compound; symmetry; system; theory; calculated smallest direct gap [eV]; expt.
rock-salt GaN; Fm-3m; -; HISS; 5.524; GaN (2H, P63mc): band gap = 3.4 eV
LaInTe₂; R3m; -1% uniaxial strain along [11-20]; HSE06; 1.960; -
α-ZnP₂; P4₃2₁2; +4.5% shear strain between [001] and [100]; LDA; 1.434; unstrained ZnP2 (P41212): smallest direct gap = 2.46 eV (optical spectra)
alpha-CF₄; -; at 2 GPa; DD-r²SCANH; 17.40; -
ZnTe; -; +3% shear strain between [001] and [110]; DD-RSH-CAM; 2.302; unstrained ZnTe (zinc blende, F-43m): band gap = 2.25 eV
AlGa₃P₄; P3m1; -; EV93; 1.906; -
TiSiC₂; P6₃mc; at 5 GPa; TASK; 1.417; -
Ga₅PAs₄; R3m; -; HSE06; 1.506; GaP0.2As0.8 (alloy, F-43m): band gap = 1.65 eV (300 K, direct, electroreflectance)
Tl₂SeSO₅; P1; -; HSE06; 4.502; -
InAl3P2As2; Cmm2; -; HSE06; 1.989; -
LiAg₂La₃O₆; C2/m; -; r²SCAN+D4; 3.523; -
CdMgSSe; R3m; -0.75% biaxial strain in the (0001) plane; MS-PBEl; 1.611; -